Volume: theory against experiment

### NaSiBO4 (P63)
| source | value | notes |
|---|---|---|
| expt. | 10.25 Å³/atom | diffraction |
| DFT (r2SCAN) | 10.23 Å³/atom | calculated |
| r2SCAN+rVV10 | 10.1 Å³/atom | calculated |

### C18H18O4S2 (C2)
| source | value | notes |
|---|---|---|
| expt. | 10.40 Å³/atom | 296 K, diffraction |
| r2SCAN+rVV10 | 9.57 Å³/atom | calculated |

### BaCr10O15 (Cmce)
| source | value | notes |
|---|---|---|
| expt. | 10.51 Å³/atom | diffraction |
| r2SCAN+U | 10.63 Å³/atom | calculated |

### TlMnF4·H2O (C2/c)
| source | value | notes |
|---|---|---|
| expt. | 12.66 Å³/atom | diffraction |
| r2SCAN+U | 12.64 Å³/atom | calculated |

### Na2Ni(PO4)F (P21/c)
| source | value | notes |
|---|---|---|
| expt. | 11.46 Å³/atom | 293 K, diffraction |
| r2SCAN+U | 11.42 Å³/atom | calculated |

### Na2B2Se7 (C2/c)
| source | value | notes |
|---|---|---|
| expt. | 23.54 Å³/atom | diffraction |
| DFT (r2SCAN) | 24.02 Å³/atom | calculated |
| r2SCAN+rVV10 | 23.22 Å³/atom | calculated |

### hexagonal LiBeSb
| source | value | notes |
|---|---|---|
| expt. | 16.78 Å³/atom | diffraction |
| HSE06+D3 | 15.55 Å³/atom | calculated |

### HoFe6Sn6 (Immm)
| source | value | notes |
|---|---|---|
| expt. | 17.12 Å³/atom | diffraction |
| DFT (r2SCAN) | 17.43 Å³/atom | calculated |

### B8S16 (P21/c)
| source | value | notes |
|---|---|---|
| expt. | 21.33 Å³/atom | diffraction |
| r2SCAN+rVV10 | 20.77 Å³/atom | calculated |

### higher manganese silicide Mn4Si7
| source | value | notes |
|---|---|---|
| expt. | 12.12 Å³/atom | diffraction |
| expt. | 12.16 Å³/atom | diffraction |
| hybrid DFT (HSE06) | 12.38 Å³/atom | calculated |
| r2SCAN+rVV10 | 11.59 Å³/atom | calculated |
| DFT-PBEsol | 11.6 Å³/atom | calculated |
| PET-OMAD-S (machine-learned potential) | 11.61 Å³/atom | calculated |
| DFT (r2SCAN) | 11.66 Å³/atom | calculated |

### YbMg2Bi2 (P-3m1)
| source | value | notes |
|---|---|---|
| expt. | 29.57 Å³/atom | 173 K, diffraction |
| DFT-PBE | 30.14 Å³/atom | calculated |
| r2SCAN+rVV10 | 29.21 Å³/atom | calculated |
| SevenNet-0 (machine-learned potential) | 30.77 Å³/atom | calculated |
| DFT (r2SCAN) | 29.69 Å³/atom | calculated |

### alpha-quartz-type FePO4 (P3121)
| source | value | notes |
|---|---|---|
| expt. | 13.73 Å³/atom | diffraction |
| expt. | 13.66 Å³/atom | 293 K, diffraction |
| expt. | 13.94 Å³/atom | diffraction |
| expt. | 13.62 Å³/atom | 173 K, diffraction |
| r2SCAN+U | 13.84 Å³/atom | calculated |
| DFT (r2SCAN) | 13.85 Å³/atom | calculated |